First-principles data

Sc2Ag3 in I4/mmm, No. 139, at 7.5 GPa by r2SCAN (remark: without LO-TO splitting) → top optical phonon 253 cm-1
ZrW2S5Se in Cm, +0.75% biaxial strain in the (001) plane by rVV10 (remark: without LO-TO splitting) → top optical phonon 402 cm-1
ordered Si0.5Sn0.5 in Pmma, No. 51 by PBEsol (remark: without LO-TO splitting) → top optical phonon 403 cm-1
WMoIrAl in F-43m, No. 216 by r2SCAN (remark: without LO-TO splitting) → top optical phonon 315 cm-1
Al4PAs3 in P-4m2, +1% biaxial strain in the (001) plane by r2SCAN (remark: without LO-TO splitting) → top optical phonon 430 cm-1
K2BaMo2O8 in R-3m, +1% uniaxial strain along [1-100] by PBEsol (remark: without LO-TO splitting) → top optical phonon 907 cm-1
gamma-InSe in R3m by r2SCAN+D3(BJ) (remark: without LO-TO splitting) → top optical phonon 229 cm-1; vs experimental value: highest zone-centre phonon 227 cm⁻¹ (gamma (layered), Raman)
B2PAs in P-4m2, No. 115 by PBEsol (remark: without LO-TO splitting) → top optical phonon 756 cm-1
BaZnOS in Cmcm, No. 63 by PBEsol (remark: without LO-TO splitting) → top optical phonon 600 cm-1
CdHg4S4Se in R3m, No. 160 by r2SCAN (remark: without LO-TO splitting) → top optical phonon 283 cm-1
rock-salt SrO in Fm-3m, No. 225 by r2SCAN+D3(BJ)-ATM (remark: without LO-TO splitting) → top optical phonon 220 cm-1; vs experimental value: highest zone-centre phonon 224 cm⁻¹
SrTa2O6 in P4/mmm, No. 123 by r2SCAN (remark: without LO-TO splitting) → top optical phonon 906 cm-1
CdSnSe2 in P4/mmm, No. 123, on the lattice of CdPbSe2 by rVV10 (remark: without LO-TO splitting) → top optical phonon 103 cm-1
CuPtAl2 in Pmmm, No. 47 by PBEsol (remark: without LO-TO splitting) → top optical phonon 369 cm-1
BaSrCu2S2F2 in P4mm, No. 99, +1.2% shear strain between [110] and [001] by PBEsol (remark: without LO-TO splitting) → top optical phonon 306 cm-1
Na2SnSTe2 in P3m1 by r2SCAN (remark: without LO-TO splitting) → top optical phonon 232 cm-1